Within r2SCAN+U, YCrO3 (Pnma) is found to have a largest atomic magnetic moment of 2.38 μ_B, a saturation magnetic polarisation Js of 0.00 T and a ferromagnetic stabilization energy relative to the lowest competing magnetic order of -25 meV per magnetic atom. When YCrO3 (Pnma) is measured, the ordered moment is 2.45 μB (for Cr, at 12 K, by neutron diffraction, on a powder).
MnPd4Au4 (I4/mmm) was studied in r2SCAN meta-GGA, where its largest atomic magnetic moment equals 4.27 μ_B, its saturation magnetic polarisation Js equals 0.37 T, its magnitude of the spin polarization at the Fermi level equals 12 % and its ferromagnetic stabilization energy relative to the lowest competing magnetic order equals 37 meV per magnetic atom.
Within r2SCAN+U, K2Fe2O(BO3)2 (P321) is found to have a largest atomic magnetic moment of 3.71 μ_B, a saturation magnetic polarisation Js of 0.00 T and a ferromagnetic stabilization energy relative to the lowest competing magnetic order of -140 meV per magnetic atom.
Within r2SCAN+U, Cu2MgV2O8 (P-1) is found to have a largest atomic magnetic moment of 0.69 μ_B, a saturation magnetic polarisation Js of 0.00 T and a ferromagnetic stabilization energy relative to the lowest competing magnetic order of -6.2 meV per magnetic atom.
L12-ordered CoPt3 was studied in r2SCAN meta-GGA (remark: the magnetic order is undecided), where its largest atomic magnetic moment equals 2.35 μ_B, its saturation magnetic polarisation Js equals 0.00 T and its magnitude of the spin polarization at the Fermi level equals 0.00 %. As measured, CoPt3 (Pm-3m) has an ordered moment of 1.64 μB (Cu3Au type, for Co, atomically ordered) and a saturation magnetisation of 0.377 T.
Within r2SCAN+U, MnTi2O6 (C2/m) is found to have a largest atomic magnetic moment of 2.58 μ_B, a saturation magnetic polarisation Js of 0.00 T and a ferromagnetic stabilization energy relative to the lowest competing magnetic order of -3 meV per magnetic atom.
Within r2SCAN meta-GGA, NaFe4Sb12 skutterudite is found to have a largest atomic magnetic moment of 1.64 μ_B, a saturation magnetic polarisation Js of 0.00 T, a magnitude of the spin polarization at the Fermi level of 0.00 % and a ferromagnetic stabilization energy relative to the lowest competing magnetic order of -48 meV per magnetic atom. Experiment gives it an ordered moment of 0.25 μB (for Fe).
Ce2ZnAs4 (P-4m2) was studied in r2SCAN+rVV10 (remark: the magnetic order is undecided), where its largest atomic magnetic moment equals 0.79 μ_B, its saturation magnetic polarisation Js equals 0.00 T, its magnitude of the spin polarization at the Fermi level equals 0.00 % and its ferromagnetic stabilization energy relative to the lowest competing magnetic order equals -3 meV per magnetic atom.
CoIn8 (I422) was studied in r2SCAN meta-GGA, where its largest atomic magnetic moment equals 0.67 μ_B, its saturation magnetic polarisation Js equals 0.03 T, its magnitude of the spin polarization at the Fermi level equals 4 % and its ferromagnetic stabilization energy relative to the lowest competing magnetic order equals 8 meV per magnetic atom.
delafossite AgFeO2 (R-3m) was studied in r2SCAN+U, where its largest atomic magnetic moment equals 4.01 μ_B, its saturation magnetic polarisation Js equals 0.00 T and its ferromagnetic stabilization energy relative to the lowest competing magnetic order equals -12 meV per magnetic atom.
Within r2SCAN+U, K3Ni2O4 (Cmcm) (remark: the magnetic order is undecided) is found to have a largest atomic magnetic moment of 0.76 μ_B, a saturation magnetic polarisation Js of 0.08 T and a ferromagnetic stabilization energy relative to the lowest competing magnetic order of 0.0 meV per magnetic atom.
Within r2SCAN meta-GGA, Hf2Fe3Al (R-3m) is found to have a largest atomic magnetic moment of 2.18 μ_B, a saturation magnetic polarisation Js of 0.56 T and a magnitude of the spin polarization at the Fermi level of 12 %.
MnGa4 (Im-3m) was studied in r2SCAN meta-GGA, where its largest atomic magnetic moment equals 1.90 μ_B, its saturation magnetic polarisation Js equals 0.00 T, its magnitude of the spin polarization at the Fermi level equals 0.00 % and its ferromagnetic stabilization energy relative to the lowest competing magnetic order equals -148 meV per magnetic atom. In experiments on it, the ordered moment is 0.8 μB (cubic PtHg4 type, for Mn, 1.5 K, neutron powder diffraction).
Within r2SCAN meta-GGA, perovskite PbRuO3 (Pnma) is found to have a largest atomic magnetic moment of 1.11 μ_B, a saturation magnetic polarisation Js of 0.38 T, a magnitude of the spin polarization at the Fermi level of 96 % and a ferromagnetic stabilization energy relative to the lowest competing magnetic order of 30 meV per magnetic atom.
Within HSE06 hybrid DFT, Y7Ru2Te2 (Imm2) (remark: the magnetic order is undecided) is found to have a largest atomic magnetic moment of 0.28 μ_B, a saturation magnetic polarisation Js of 0.06 T and a ferromagnetic stabilization energy relative to the lowest competing magnetic order of 4 meV per magnetic atom.
Within r2SCAN meta-GGA, MnCd (Pm-3m) (remark: the magnetic order is undecided) is found to have a largest atomic magnetic moment of 4.16 μ_B, a saturation magnetic polarisation Js of 1.32 T, a magnitude of the spin polarization at the Fermi level of 40 % and a ferromagnetic stabilization energy relative to the lowest competing magnetic order of 1 meV per magnetic atom.